Compound, Space group, System, Functional, Remark, Result, measured
HfFeIrTl, No. 216, -, MACE-MPA-0 (machine-learned potential), -, lowest zone-centre optic mode frequency (negative when imaginary) 120.1 cm^-1, -
Al3P2As, No. 156, -, PET-OMAD-S (machine-learned potential), without LO-TO splitting, highest-frequency Γ mode without LO–TO splitting 429 cm^-1, -
MgZnCdS3, P1, -, r2SCAN, -, me* 0.22 m_0, -
Hg3ZnSTe3, No. 38, -, LDA, -, mean atomic volume 30 Å³/atom, -
LaYIr2Al, C2, -, HSE06, -, mean atomic volume 21 Å³/atom, -
VWCN, Amm2, -, SevenNet-0 (machine-learned potential), -, E_form -0.4 eV per atom, -
Cd2GeS4, No. 82, on the lattice of Cd2GeSe4, HSE06, -, lowest zone-centre optic mode frequency (negative when imaginary) 64.44 cm^-1, -
InGa2, No. 166, -, r2SCAN, doubtful: two programs disagree under PBEsol, mean NN distance 2.730 angstrom, -
Rb2ZrClI4Br, No. 107, -, mBEEF, -, E_form -1.7 eV per atom, -
Hf2PtS6, No. 164, +1% uniaxial strain along [11-20], HSE06+D3, -, average Poisson strain -0.211 %, -
Ti3Cu4, I4/mmm, +0.5% uniaxial strain along [001], HSE06, -, "density of states within about 0.2 eV of the Fermi energy 0.306 states/eV per atom; near-EF spin polarization -3.58 %; highest spin moment of any atom 0.574 μB; ΔE vs. the undeformed cell 0.117 meV per atom; uniaxial stress (+ tensile, − compressive) 0.688 GPa", "unstrained Ti3Cu4 (I4/mmm): ordered moment 0.17 μB (single crystal, for Ti, 5 K, single-crystal neutron diffraction)"
GeSiC2, P-6m2, +1.5% uniaxial strain along [1-100], r²SCAN+D3(BJ), without LO-TO splitting, highest-frequency Γ mode without LO–TO splitting 922 cm^-1, -
Ti2Sn, No. 194, -3% biaxial strain in the (0001) plane, HSE12, -, mean atomic volume 17 Å³/atom, unstrained Ti2Sn (P63/mmc): volume 17.81 Å³/atom (diffraction)
Mn4HgSTe4, R3m, on the lattice of Mg4HgSTe4, PBEsol, -, density of states within about 0.2 eV of the Fermi energy 0.382 states/eV per atom; near-EF spin polarization -74.95 %; highest spin moment of any atom 4.525 μB, -
ordered Ba0.25Ca0.75Ge2, No. 155, -3% uniaxial strain along [0001], r2SCAN, -, unit cell dimension a 9.610 angstrom; length of lattice vector c 10.94 angstrom; ρ_calc 4.775 g/cm^3; mean NN distance 2.698 angstrom; minimum first-shell distance around Ge 2.472 angstrom; maximum first-shell Ge–neighbour separation r_max 2.501 angstrom, -
MnNi4, No. 87, -, r2SCAN, -, mean atomic volume 11 Å³/atom, -
KGdPo2, No. 194, -, PBEsol, without LO-TO splitting, highest-frequency Γ mode without LO–TO splitting 142 cm^-1, -
AgAuCl4, No. 15, +1% biaxial strain in the (001) plane, PET-OMAD-S+D3(BJ) (machine-learned potential), -, lowest zone-centre optic mode frequency (negative when imaginary) 29.97 cm^-1, -
Rb3InH6, No. 225, on the lattice of Rb3RhH6, r²SCAN+SOC, -, computed minimum direct band gap 3.434 eV, -
IrNiCu, I4mm, at 5 GPa, r2SCAN, -, mean atomic volume 12 Å³/atom, -
ordered InP0.5Sb0.5, No. 160, at 1.5 GPa, MACE-MPA-0 (machine-learned potential), -, mean atomic volume 30 Å³/atom, -
L12 ScRh3, -, on the lattice of TaRh3, PET-OMat-S (machine-learned potential), without LO-TO splitting, highest-frequency Γ mode without LO–TO splitting 251 cm^-1, -
HfTi3Si2C6, No. 156, +1.5% biaxial strain in the (0001) plane, PBEsol, doubtful, low-frequency dielectric constant 24, -
LaYInAl, No. 216, on the lattice of LaYInZn, PBEsol, without LO-TO splitting, highest-frequency Γ mode without LO–TO splitting 212 cm^-1, -
GeAl2ZrO6, No. 164, -, r2SCAN, -, E_form -2.6 eV per atom, -
PbLa2TiO6, No. 148, -, r2SCAN, doubtful, me* 2.57 m_0, -
ZrAgAl, No. 187, -0.75% uniaxial strain along [0001], PBEsol, without LO-TO splitting, highest-frequency Γ mode without LO–TO splitting 311 cm^-1, -
CsRbLi2Hg2Te4, Cmm2, -, PBEsol, without LO-TO splitting, highest-frequency Γ mode without LO–TO splitting 319 cm^-1, -
4H-SiC, P63mc, at 2.5 GPa, PET-OMAD-S (machine-learned potential), -, mean atomic volume 10 Å³/atom, SiC (R3m) at ambient pressure: volume 10.35 Å³/atom (diffraction)
HfTi2InC, No. 123, -, PBEsol, -, bulk modulus K 157 GPa, -
Au3Cu, No. 221, -, PET-MAD-S 1.6 (machine-learned potential), without LO-TO splitting, highest-frequency Γ mode without LO–TO splitting 151 cm^-1, -
Sr2Ir3Cu, No. 166, -, SG4, -, E_form -0.1 eV per atom, -